When Pt2Te3 in R-3m is calculated with optB86b-vdW, the volume is 24.1 Å³ per atom. In experiments on it, the volume is 23.54 Å³/atom (diffraction).